Computed values

Formula, Space group, System, observed, Theory, Remark, Top optical phonon [cm⁻¹]
rhombohedral Sb, R-3m, +1% uniaxial strain along [11-20], "Sb (R-3m): highest zone-centre phonon 150 cm⁻¹ (at room temperature, by Raman spectroscopy, on crystalline antimony of 99.999% purity)", PBEsol, without LO-TO splitting, 139